Computed values

Task: estimate the DFT-LDA result for InP.
Answer: volume 24.9 Å³ per atom
In experiments on it, the volume is 25.27 Å³/atom (diffraction).

Q: What does PET-OMat-S (machine-learned potential) give for rhombohedral BiAlO3 in R3m (ε_[11-20] = -0.75%, uniaxial)?
A: The volume is 11.5 Å³ per atom.

Task: estimate the CHGNet 0.3.0 (machine-learned potential) result for hcp Tc (at 20 GPa).
Answer: volume 13.8 Å³ per atom
In experiments on Tc (P63/mmc) at ambient pressure, the volume is 14.30 Å³/atom (diffraction).

Q: What does PET-MAD-S 1.6 (machine-learned potential) give for tetragonal Li2TiMoO6 in P4/mmm (at 10 GPa)?
A: The volume is 10.7 Å³ per atom.

Q: What does DFT-LDA give for rock-salt TiN in Fm-3m?
A: The volume is 9.1 Å³ per atom.
Experiment gives TiN (Fm-3m) a volume of 9.49 Å³/atom (diffraction).

Q: What does GGA-PBE give for tetragonal KInTe2 in I4/mcm?
A: The volume is 35.9 Å³ per atom.
As measured, KInTe2 (I4/mcm) has a volume of 33.53 Å³/atom (diffraction).

Q: What does MACE-MPA-0 (machine-learned potential) give for SrAl2GeO6 in P4/mmm (at 2 GPa)?
A: The volume is 10.6 Å³ per atom.

Q: What does CHGNet 0.3.0 (machine-learned potential) give for high-temperature V3O5 in C2/c?
A: The volume is 10.8 Å³ per atom.
In the lab, it shows a volume of 10.17 Å³/atom (diffraction).

Task: estimate the GGA-PBE result for monoclinic CoFe3B4 in Pm.
Answer: volume 7.9 Å³ per atom

Task: estimate the GGA-PBEsol result for rhombohedral ordered GeS0.5Se0.5 in R-3m (at 1 GPa).
Answer: volume 20.0 Å³ per atom

Task: estimate the PET-MAD-S 1.6 (machine-learned potential) result for orthorhombic ordered Mg0.5Zn0.5O in Pmn2_1.
Answer: volume 12.3 Å³ per atom

Task: estimate the PET-MAD-S 1.6 (machine-learned potential) result for orthorhombic NiGe in Pnma (-0.8% uniaxial strain along [100]).
Answer: volume 13.3 Å³ per atom
Measurements on unstrained NiGe (Pnma) find a volume of 13.40 Å³/atom (diffraction).